Simulation summary

formula & symmetry & system & method & remark & result & experimental value \\
\hline
Cu & I4/mmm & - & DFT-LDA & - & electronic density of states near the Fermi level (within about 0.2 eV) 0.307 states/eV per atom; mean Fermi velocity ⟨v$_F$⟩ 10.86 10⁵ m/s & - \\
Sn3Ge6Si & R3m & -0.5% biaxial strain in the (0001) plane & TPSS & - & electronic density of states near the Fermi level (within about 0.2 eV) 0.042 states/eV per atom & - \\
TaSnS$_4$ & - & nanosheet & DFT-LDA & - & electronic density of states near the Fermi level (within about 0.2 eV) 0.420 states/eV per atom & - \\
WC-type VC & - & (0001)-plane biaxial strain: +2% & DFT (PBEsol) & - & electronic density of states near the Fermi level (within about 0.2 eV) 0.849 states/eV per atom; mean Fermi velocity ⟨v$_F$⟩ 2.520 10⁵ m/s; spin polarisation near the Fermi level -6.47 %; largest on-site spin moment 0.523 μ_B; E$_{strain}$ 11.45 meV/atom; avg. in-plane stress (+ = tension) 10.22 GPa & - \\
Ti4Al2CN & P-3m1 & -1% biaxial strain in the (0001) plane & DFT (PBEsol) & - & electronic density of states near the Fermi level (within about 0.2 eV) 0.433 states/eV per atom; E$_{strain}$ 2.622 meV/atom; avg. in-plane stress (+ = tension) -3.292 GPa & - \\
GaAl$_3$ & No. 65 & - & DFT (PBEsol) & - & electronic density of states near the Fermi level (within about 0.2 eV) 0.389 states/eV per atom; arithmetic mean of the Voigt and Reuss shear moduli 21.27 GPa; Hill-averaged Young's modulus 58.32 GPa; Poisson's ratio (Hill) 0.371; longitudinal sound velocity v$_l$ (polycrystalline) 5.211 km/s; aggregate shear-wave velocity V$_S$ 2.360 km/s & - \\
Rh & No. 225 & - & DFT (PBE) & - & electronic density of states near the Fermi level (within about 0.2 eV) 1.371 states/eV per atom; mean Fermi velocity ⟨v$_F$⟩ 5.853 10⁵ m/s; arithmetic mean of the Voigt and Reuss shear moduli 157.3 GPa; Hill-averaged Young's modulus 393.5 GPa; C$_{11}$ 422.9 GPa; C$_{12}$ 182.8 GPa & shear modulus = 149 GPa, Young's modulus = 379 GPa (fcc), C11 = 413 GPa (single crystal), C12 = 193.5 GPa (single crystal, 300 K) \\
Au$_3$Ag$_3$Sn$_2$ & No. 25 & uniaxial strain ∥ [010]: -1.6% & DFT (PBEsol) & doubtful & electronic density of states near the Fermi level (within about 0.2 eV) 0.318 states/eV per atom & - \\
VSn$_2$ & No. 181 & - & PW91 & - & electronic density of states near the Fermi level (within about 0.2 eV) 0.715 states/eV per atom; spin polarisation near the Fermi level 29.15 %; largest on-site spin moment 0.528 μ_B & - \\
Nb2Se3 & P21/m & -1.5% biaxial strain in the (001) plane & DFT (PBEsol) & - & electronic density of states near the Fermi level (within about 0.2 eV) 0.507 states/eV per atom & - \\
TiReTe$_4$ & No. 187 & - & r2SCAN meta-GGA & - & electronic density of states near the Fermi level (within about 0.2 eV) 0.617 states/eV per atom & - \\
ZrW$_2$MoN$_4$ & No. 156 & - & WC & - & electronic density of states near the Fermi level (within about 0.2 eV) 0.371 states/eV per atom & - \\
Be$_5$Zr & No. 191 & - & vdW-DF-cx & - & electronic density of states near the Fermi level (within about 0.2 eV) 0.257 states/eV per atom & - \\
NiAs-type PtSb & P63/mmc & - & r2SCAN meta-GGA & - & electronic density of states near the Fermi level (within about 0.2 eV) 0.444 states/eV per atom; mean Fermi velocity ⟨v$_F$⟩ 7.603 10⁵ m/s & - \\
Hf$_5$VC$_4$ & No. 164 & - & DFT (PBEsol) & doubtful: the k-mesh, or the interpolation on it, may be too coarse & electronic density of states near the Fermi level (within about 0.2 eV) 0.335 states/eV per atom & - \\
IrCo$_2$ & No. 15 & (001)-plane biaxial strain: -2.25% & DFT (PBEsol) & - & electronic density of states near the Fermi level (within about 0.2 eV) 1.462 states/eV per atom; spin polarisation near the Fermi level 7.80 %; largest on-site spin moment 1.422 μ_B & - \\
GaAlNAs & No. 156 & (0001)-plane biaxial strain: -2% & revPBE+D3 & - & electronic density of states near the Fermi level (within about 0.2 eV) 0.132 states/eV per atom & - \\
Co2ZrSi2 & I4/mmm & - & DFT (PBE) & - & electronic density of states near the Fermi level (within about 0.2 eV) 0.532 states/eV per atom; direction-averaged ω$_p$ 4.301 eV; in-plane Drude plasma frequency 3.595 eV; c-axis Drude plasma frequency 5.445 eV; product of resistivity and electron mean free path, averaged over directions 12.59 10⁻¹⁶ Ω m²; basal-plane resistivity scaling figure of merit (ρ$_{0λ}$) 16.66 10⁻¹⁶ Ω m² & - \\
Ga$_4$S$_3$Te$_3$ & No. 8 & - & PBE+D3(BJ) & doubtful & electronic density of states near the Fermi level (within about 0.2 eV) 0.049 states/eV per atom & - \\
Cu6Zn & R-3m & - & DFT (PBE) & - & electronic density of states near the Fermi level (within about 0.2 eV) 0.283 states/eV per atom & - \\
Pt$_2$Si & No. 194 & - & DFT (PBE) & - & electronic density of states near the Fermi level (within about 0.2 eV) 0.414 states/eV per atom & - \\
LaFeIn$_2$ & No. 65 & - & DFT (PBEsol) & - & electronic density of states near the Fermi level (within about 0.2 eV) 1.075 states/eV per atom; spin polarisation near the Fermi level -35.94 %; largest on-site spin moment 2.098 μ_B & - \\
zinc-blende FeN & No. 216 & (001)-plane biaxial strain: +2.4% & r2SCAN meta-GGA & - & electronic density of states near the Fermi level (within about 0.2 eV) 0.574 states/eV per atom; mean Fermi velocity ⟨v$_F$⟩ 3.897 10⁵ m/s; E$_{strain}$ 10.09 meV/atom; avg. in-plane stress (+ = tension) 7.139 GPa & - \\
SnBiF & No. 187 & - & DFT (PBEsol) & - & electronic density of states near the Fermi level (within about 0.2 eV) 0.495 states/eV per atom; mean Fermi velocity ⟨v$_F$⟩ 7.089 10⁵ m/s & - \\